Crystal, Symmetry, Case, Method, Remark, Volume per atom [Å^3/atom], observed
PtN2O2, R-3m, (0001) plane strained biaxially by +3%, r2SCAN+D3(BJ), -, 13.9, -
NaLiSrSiO4, I-4, (001) plane strained biaxially by -1%, r²SCAN, -, 11.8, -
Zr2AuZn, Pmm2, -, PET-OMat-S (machine-learned potential), -, 19.2, -
HgPbCl6, R-3, -, r²SCAN, -, 26.8, -
Ga4PAs2Sb, I-42m, -, GGA-PBEsol, -, 23.3, -
Ga4Al3N5P2, Cm, -, PET-MAD-S 1.6 (machine-learned potential), -, 13.2, -
ScIr2Ga, Fm-3m, (110) plane strained biaxially by -1%, GGA-PBEsol, -, 14.6, -
NiAl2, Fm-3m, -, PET-OMat-S (machine-learned potential), -, 15.2, -
Pb2TeSe6, C2/m, -, rVV10, -, 29.1, -
HfZr2TiO8, P-42m, (100) plane strained biaxially by +0.5%, optPBE-vdW, -, 11.2, -
Cs2Pb2O3, I2_13, -, r2SCAN+rVV10, -, 26.1, -
BeZn4SeTe4, Imm2, -, r²SCAN, -, 26.2, -
3R-MoSe2, R3m, -1.6% uniaxial strain along [0001], GFN1-xTB (tight binding), doubtful: it relaxed to a cell whose proportions differ from the given one's by over 8%, 19.9, -
Ta2Ge, I4/mmm, -, r²SCAN, -, 17.0, -
SrBa3S4, P4/mmm, -, GGA-PBEsol, -, 30.7, -
CsRbTeF6, P3, -, vdW-DF3-opt1, doubtful: it relaxed to a cell whose proportions differ from the given one's by over 8%, 18.3, -
Co2AlSi2, P-3m1, (0001) plane strained biaxially by +1%, r²SCAN, -, 12.2, -
Cu, Fm-3m, -2% uniaxial strain along [001], r²SCAN, -, 11.4, unstrained Cu (Fm-3m): volume = 11.81 Å³/atom (diffraction)
Zn2OS, Pmmn, -, mBEEF, -, 13.8, -
AuAg2In, P4/mmm, -, PET-OMAD-S (machine-learned potential), -, 17.8, -
Ba4As2HBr, R-3m, (0001) plane strained biaxially by +3%, HSE, -, 36.1, -
HfGaSe, P4/nmm, -, vdW-DF3-opt2, -, 18.6, -
CsRbYInO4, P2/m, -, SevenNet-0 (machine-learned potential), -, 17.7, -
Sn2GeSi9, P3m1, -, r2SCAN+rVV10, -, 22.3, -